DFT results

| compound | symmetry | case | experimental value | method | remark | result |
|---|---|---|---|---|---|---|
| AsGaMo₆ | Pm3̄, cubic | - | - | AM05 | - | density of states within about 0.2 eV of the Fermi level 0.465 states/eV per atom |
| AsNa₃ | P6₃/mmc, hexagonal | - | - | LDA | without LO-TO splitting | top optical phonon 224 cm-1 |
| CdCu₃O₄ | Pm, monoclinic | +1.2% biaxial strain in the (001) plane | - | PBEsol | - | volume 11.9 Å³/atom |
| CaCdF₂H₂ | Cmmm, orthorhombic | - | - | vdW-DF-C09 | doubtful: it includes the strain energy of another functional's geometry | energy of formation -1.75 eV/atom |
| AlNbC2 | P-6 | - | - | PET-OMat-S (machine-learned potential) | - | lowest optical phonon at the zone centre (negative if imaginary) 25.42 cm⁻¹ |
| NaNbS2 | P63/mmc | - | - | PBE | - | theoretical band gap 0.61 eV |
| Li2WO4 | Fd-3m | -2.4% biaxial strain in the (001) plane | unstrained Li2WO4 (C2/c): volume = 10.36 Å³/atom (diffraction) | PBEsol | - | volume 10.5 Å³/atom |
| BiGe₂Sb₃Te₈ | Cm, monoclinic | - | - | rev-vdW-DF2 | - | volume 31.5 Å³/atom |
| O₆Si₂Zr | C2, monoclinic | on the lattice of GeSi2O6 | - | PBEsol | - | mean distance to the nearest neighbour 1.658 Å; mean distance from the Zr site to its 4 nearest neighbours 1.947 Å |
| Sb₃ScTe₆ | R3m, rhombohedral | - | - | PBE+D3(BJ) | - | theoretical smallest direct gap 0.351 eV |
| SeZn | R3m, rhombohedral | on the lattice of ZnS | unstrained SeZn (cubic, F-43m): electron mass = 0.16 m_e | PBEsol | - | mean electron mass 0.12 m_e |
| Co₃NiSi₈ | C2/m, monoclinic | - | - | PBE | - | lattice constant a 12.61 Å; lattice constant b 3.794 Å; lattice constant c 6.569 Å; density 4.939 g/cm³; mean distance to the nearest neighbour 2.313 Å; β of the conventional cell 100.1 ° |
| Ba₂O₆TiZr | P4mm, tetragonal | -3% biaxial strain in the (110) plane | - | PBEsol | - | volume 13.1 Å³/atom |
| wurtzite AlP | - | - | - | LDA | - | shear modulus (Hill average) 45.30 GPa; Young's modulus (Hill average) 116.3 GPa; elastic constant C11 156.7 GPa; elastic constant C12 63.19 GPa; elastic constant C13 47.27 GPa |
| Na3TaNb2O9 | P-3m1 | - | - | SevenNet-l3i5 (machine-learned potential) | - | volume 12.8 Å³/atom |
| CeOPRu | P4/nmm, tetragonal | at 10 GPa | - | LDA | doubtful: the average over energy may be far from the value at the Fermi level itself, and can even change the other way | density of states within about 0.2 eV of the Fermi level 0.961 states/eV per atom; spin polarisation near the Fermi level 23.97 % |
| rock-salt KBr | Fm-3m | at 2 GPa | KBr (rock-salt, Fm-3m) at ambient pressure: band gap = 7.5 eV (approximate) | HSE06 | - | theoretical smallest direct gap 5.735 eV |
| Pb3F5I | Cmc21 | - | - | HSE06@PBE | - | theoretical smallest direct gap 4.412 eV |
| BaLi₂O₇Ta₂ | I4/mmm, tetragonal | -0.75% uniaxial strain along [110] | - | r2SCAN | - | mean transverse strain 0.315 % |
| Na₂O₂Pt | Immm, orthorhombic | +1.2% biaxial strain in the (001) plane | - | PET-OMAD-S (machine-learned potential) | - | lowest optical phonon at the zone centre (negative if imaginary) 126.2 cm⁻¹ |
| Br₂Mg | R3̄m, rhombohedral | - | - | PBE+D3(BJ) | - | elastic constant C33 22.25 GPa; elastic constant C44 4.91 GPa; Poisson's ratio (Hill average) 0.261 |
| Al₆Cu₃Pt | Pm, monoclinic | +2% uniaxial strain along [001] | - | PBEsol | - | longest distance from Pt to its first shell of neighbours 2.949 Å; mean transverse strain -0.597 % |
| Co₃TaZr₂ | Cm, monoclinic | on the lattice of Ti2TaCo3 | - | WC | - | density of states within about 0.4 eV of the Fermi level 0.801 states/eV per atom |
| 3R-MoTe2 | R3m | - | MoTe2 (P63/mmc): highest zone-centre phonon = 290 cm⁻¹ (micro-Raman) | optB88-vdW | without LO-TO splitting | top optical phonon 270 cm-1 |